DFT results

## Mg4KSb3 (P4/mmm, No. 123), at 2 GPa
DFT-r2SCAN results
lowest optical phonon at the zone centre (negative if imaginary): 59.89 cm⁻¹

## delafossite AgAlO2 (R-3m), +1.6% biaxial strain in the (0001) plane
r2SCAN+D3(BJ) results
calculated band gap: 1.89 eV
experiment: unstrained AgAlO2 (3-layer polytype, R-3m): band gap 3.2 eV (powder, diffuse reflectance)

## CuGaSeS (Cc)
DFT-PBEsol results
hole mass (harmonic mean over directions): 0.228 m_e
shear modulus (Hill average): 34.37 GPa
Young's modulus (Hill average): 90.02 GPa
highest zone-centre vibration of the computed cell: 336.8 cm⁻¹
energy of mixing from CuGaSe2 and CuGaS2 in the I-42d structure: 4.049 meV/atom
Poisson's ratio (Hill average): 0.310

## PtFe5 (Cmmm, No. 65)
DFT-PBEsol results
energy of formation: -0.03 eV per atom

## CuNa2AsSe4 (I-42m, No. 121)
v2-sregTM results
remark: doubtful: the gap is so narrow that the bands may be inverted
mean electron mass: 0.16 electron masses

## ZnBeBr4 (I222, No. 23)
HSE06+D3 results
calculated band gap: 5.43 eV

## Cu7Si (Fm-3m, No. 225), +0.5% uniaxial strain along [110]
DFT-r2SCAN results
lowest optical phonon at the zone centre (negative if imaginary): 85.74 cm⁻¹

## AlSc2N3 (I4/mmm, No. 139), -1% biaxial strain in the (001) plane
WC results
calculated smallest direct gap: 0.321 eV